Computed values

Q: What does GGA-PBE give for GeC2O6 (C2)?
A: The cell volume per atom is 9.3 A^3/atom.

Task: estimate the GGA-PBE result for MnFe4 (I4/mmm) (-1% biaxial strain in the (001) plane) (remark: doubtful).
Answer: magnetic moment per atom 1.35 Bohr magnetons per atom

Q: What does HSE06@PBE give for ordered Hf0.5Zr0.5O2 (P-4m2) (at 4 GPa)?
A: The calculated min. direct gap is 6.374 eV.

Task: estimate the LDA result for Pb4SnS3Te2 (I4mm) (uniaxial [110] strain of -1%).
Answer: mean transverse strain ε_trans 0.099 %

Task: estimate the r2SCAN+D3(BJ)-ATM result for magnesium sulfide (P63mc) ((11-20) in-plane biaxial strain of -2.25%) (remark: without LO-TO splitting).
Answer: ω_max(Γ) 414 cm-1
Measurements on unstrained MgS (Fm-3m) find a highest zone-centre phonon of 240 cm⁻¹ (infrared spectroscopy).

Task: estimate the r²SCAN result for Cu2InGaO4 (P2/m).
Answer: CBM effective mass 0.48 m_0

Q: What does PBE+D3(BJ) give for a two-dimensional (2D) nanosheet of BiSb3S6 (in-plane strain: +0.8%, biaxial)?
A: The calculated min. direct gap is 1.079 eV.

Task: estimate the GGA-PBE result for GaAlO3 (R-3) ((0001) in-plane biaxial strain of +0.75%).
Answer: a-axis length 4.969 Å, cell length c 13.35 Å, calculated density 5.050 g/cm^3, mean distance to the closest neighbouring atom 1.908 Å, shortest O–X distance (X in the first shell) 1.899 Å and maximum first-shell O–neighbour separation r_max 2.139 Å

Task: estimate the GGA-PBE result for W5Si3 (I4/mcm) (-1% uniaxial strain along [001]).
Answer: DOS within ~0.4 eV of EF 0.543 states/eV per atom

Task: estimate the GGA-PBE result for a sheet of ScAsSe2Te (on the lattice of ScSbSe2Te) (remark: doubtful: differences from other cells or methods may come from unequal k-meshes, smearings or other settings; without LO-TO splitting).
Answer: ω_max(Γ) 236 cm-1

Task: estimate the LDA result for a two-dimensional (2D) nanosheet of HfTe2I2 (remark: doubtful: it includes the strain energy of another functional's geometry).
Answer: ΔEf -0.80 eV atom⁻¹

Q: What does r2SCAN+rVV10 give for hexagonal graphite (carbon) ((0001) in-plane biaxial strain of +0.5%)?
A: The wavenumber of the lowest-lying optical phonon at the Brillouin zone centre (negative if imaginary) is 47.37 cm-1.

Q: What does GGA-PBE give for ordered ZnSe0.5S0.5 (P-4m2) ((001) in-plane biaxial strain of +2%)?
A: The ΔE vs. the undeformed cell is 3.864 meV per atom and the average in-plane stress (tensile positive) is 1.328 GPa.

Task: estimate the GGA-PBEsol result for CdSnO3 (R32) (remark: doubtful).
Answer: reciprocal of the direction-averaged inverse hole effective mass 1.602 m_0

Task: estimate the GGA-PBEsol result for MgNi2O3 (P-3m1) ((0001) in-plane biaxial strain of -3%).
Answer: a-axis length 2.882 Å, cell length c 7.321 Å, calculated density 5.982 g/cm^3, mean distance to the closest neighbouring atom 2.060 Å, shortest Mg–X distance (X in the first shell) 2.052 Å and maximum first-shell Mg–neighbour separation r_max 2.052 Å

Task: estimate the GGA-PBE result for ScInO3 (R32) ((0001) in-plane biaxial strain of +2%) (remark: doubtful).
Answer: reciprocal of the direction-averaged inverse hole effective mass 1.652 m_0